Simulation summary

- Ag2CdSiS2Se2 (space group C2), under biaxial strain of +0.8% in the (001) plane: PBEsol strong-absorption onset (α = 10 μm⁻¹) 2.263 eV, 589 nm reflectivity 27.46 %, refractive index at 589 nm 3.153, extinction coefficient at 589 nm 0.372, refractive index at 193 nm 2.119, extinction coefficient at 193 nm 1.822
- indium gallium arsenide InGa6As7 (space group R3): HISS calculated min. direct gap 1.464 eV, hole effective mass (harmonic mean over directions) 0.140 m₀
- TiFe2Cd intermetallic (space group P4/mmm): r2SCAN (remark: doubtful: it relaxed to a cell whose proportions differ from the given one's by over 8%) atomic volume 15.1 Å^3/atom
- CsHgAs3O6 (space group R3): MACE-MPA-0 (machine-learned potential) formation enthalpy -1.27 eV per atom
- MgScBi intermetallic (space group P4/nmm): HSE06 (remark: doubtful: it includes the strain energy of another functional's geometry) formation enthalpy -0.47 eV per atom
- GaCuS2 (space group R-3m): MACE-MPA-0+D3(BJ) (machine-learned potential) bulk modulus B0 81 GPa; vs lab value: GaCuS2 (chalcopyrite, I-42d): bulk modulus 97 GPa
- AgBi2S3Cl (space group P2_1/m): rSCAN (remark: doubtful) hole effective mass (harmonic mean over directions) 0.517 m₀
- Cd2Hg3S3Se2 (space group R-3m): vdW-DF (remark: doubtful: it includes the strain energy of another functional's geometry) formation enthalpy -0.34 eV per atom
- HfZr4In intermetallic (space group Cmmm): HSE06 (remark: without LO-TO splitting) highest optical phonon frequency at Γ 192 cm^-1
- palladium lead bromide PdPbBr6 (space group R-3m): BEEF-vdW (remark: doubtful: the gap is so narrow that the bands may be inverted) hole effective mass (harmonic mean over directions) 0.661 m₀
- PdSe (space group P63mc): vdW-DF3-opt2 atomic volume 21.9 Å^3/atom; vs lab value: PdSe (P42/mbc): volume 19.50 Å³/atom (153 K, diffraction)
- Ag4In3 intermetallic (space group I4/mmm), pressure: 5 GPa: LDA (remark: doubtful) DOS near EF (about ±0.2 eV) 0.258 states/eV per atom
- tungsten carbide WC (space group P4/nmm): HSE06 DOS near EF (about ±0.2 eV) 0.378 states/eV per atom, mean carrier speed at the Fermi energy 9.055 10⁵ m/s
- Al2SSe2 (space group I4_1md), uniaxially strained by -3.6% along [110]: PBE0 calculated min. direct gap 4.284 eV
- TiPt2CoGe2 (space group P-6m2): PBEsol D_calc 12.48 g/cc, average nearest-neighbour interatomic distance 2.542 Å, lattice parameter a 4.314 Å, unit cell dimension c 5.303 Å, mean Ti-site bond distance (CN = 3) 2.490 Å
- LuBiSi2O7 (space group C2): PBEsol calculated energy band gap 3.46 eV